With SCAN, we obtain for AlB2-type HfB₂ (space group P6/mmm) a mean atomic volume of 9.8 Å^3/atom. Experimentally, it has a volume of 9.90 Å³/atom (diffraction).

With optB88-vdW, we obtain for rock salt LiCl (space group Fm3̄m) a v_L of 5.61 km/s, a transverse sound velocity v_t of 3.34 km/s and a Debye temperature θ_D of 431 K. In experiments on it, the longitudinal speed of sound is 5.26 km/s (298 K), the transverse speed of sound is 3.046 km/s (rock salt, 295 K, Hill average of measured single-crystal constants, ultrasonic pulse) and the Debye temperature is 422 K (calorimetric, low-temperature limit).

With rev-vdW-DF2, we obtain for corundum-type V₂O₃ (space group R3̄c) an E_f of -2.45 eV/atom. Measurements on V2O3 (R-3c) find a formation enthalpy of -290 kcal/mol (298 K).

With B3LYP, we obtain for triclinic TlInP₂Se₆ (space group P1̄) (remark: it relaxed far from the starting structure) an E_f of -0.35 eV/atom.

With DFT (PBE), we obtain for cubic GeTe (space group Fm3̄m) an E_f of -0.07 eV/atom. Experimentally, GeTe (R3m) has a formation enthalpy of -33.5 kJ/mol.

With r2SCAN+rVV10, we obtain for Rh (space group Fm-3m) a v_L of 6.43 km/s, a transverse sound velocity v_t of 3.67 km/s and a Debye temperature θ_D of 506 K. In experiments on it, the longitudinal speed of sound is 6 km/s (polycrystal), the transverse speed of sound is 3.47 km/s and the Debye temperature is 512 K (compiled low-temperature limit).

Calculations on anti-ReO3 Cu₃N (r2SCAN-optimized structure) with hybrid DFT (HSE06) yield a calculated band gap E_g of 0.87 eV. In experiments on Cu3N (Pm-3m), the band gap is 1.75 eV.

With DFT (LDA), we obtain for Ba2YbTaO6 (space group Fm-3m) a unit cell dimension a of 8.284 Å. Measurements on it find a = 8.39 Å (diffraction).

Calculations on Ca2Fe2O5 (space group Pnma) with PBE0 yield an elastic stiffness c33 of 230 GPa, an elastic stiffness c44 of 71.8 GPa and an elastic stiffness c66 of 68.4 GPa.

Calculations on spinel-type K₂Hg(CN)₄ with HSEsol yield a mean atomic volume of 23.7 Å^3/atom. As measured, it has a volume of 23.61 Å³/atom (diffraction).

Calculations on AsI3 (space group R-3) with rev-vdW-DF2 (remark: it relaxed far from the starting structure) yield a unit cell dimension a of 7.127 Å and a cell length c of 20.143 Å. In experiments on it, a = 7.215, c = 21.468 Å.

With HISS, we obtain for orthorhombic CsYHgSe₃ (space group Cmcm) (geometry: r2SCAN-rVV10) a calculated band gap E_g of 2.72 eV. Measurements on CsYHgSe3 (Cmcm) find a band gap of 2.54 eV (single crystal, (001) face, single-crystal optical absorption).

With HSE06+D3, we obtain for chalcopyrite CuGaS₂ a high-frequency relative permittivity of 6.36. When it is measured, the electronic permittivity is 6.15 (chalcopyrite).

With optB86b-vdW, we obtain for Mn3Al2Si3O12 (space group Ia-3d) a unit cell dimension a of 11.657 Å. As measured, Mn3Al2Si3O12 (Ia-3d) has a = 11.6 Å (spessartite (garnet, S1_4)).

Calculations on Ti5Si3 (space group P63/mcm) with PBE+D3 yield a unit cell dimension a of 7.373 Å and a cell length c of 5.041 Å. Experiment gives Ti5Si3 (P63/mcm) a = 7.46, c = 5.152 Å (X-ray and neutron diffraction).

Calculations on tetragonal LiOH (space group P4/nmm) with DFT (LDA) yield a calculated smallest valence-to-conduction band separation at the same k-point of 4.27 eV.